Benchmark for Pb2Mo(PO4)(P2O7) (P21/c)

Volume
- calculated, r²SCAN+U: 13.58 Å³/atom
- lab: 13.40 Å³/atom (294 K, diffraction)